Computed values

compound, space group, system, method, volume [Å³/atom], observed
Hg5S2Te3, R3m, -, PBEsol, 30.7, -
orthorhombic LuAu₄In, Cmmm, -, PET-OMat-S (machine-learned potential), 19.7, -
MgTl2ZnF6, Fm-3m, -, MS2, 13.8, -
low-pressure Mg₃BN₃, -, +1.5% biaxial strain parallel to (0001), PET-MAD-S 1.6 (machine-learned potential), 12.7, unstrained Mg3BN3 (P63/mmc): volume = 12.46 Å³/atom (diffraction)
cubic MgCd₃Te₄, P4̄3m, -, LAK, 36.8, -
hexagonal InSn, P6̄m2, -, PET-OMAD-S (machine-learned potential), 26.0, -
Al3B2Sb5, R3m, -, PET-MAD-S 1.6 (machine-learned potential), 24.8, -
Zn2ZrTiO6, R3, -, HSE06, 10.9, -
NiAs-type NbS, P6₃/mmc, -, PET-MAD-S 1.6 (machine-learned potential), 15.7, volume = 15.42 Å³/atom (diffraction)
cubic CdTe, -, -, r2SCAN+D3(BJ)+SOC, 34.6, volume = 34.01 Å³/atom (diffraction)
InAl3N4, Pm, -, PBEsol+D3(BJ), 11.5, -
GaAl2As2Sb, I-4m2, -, r2SCAN, 25.0, -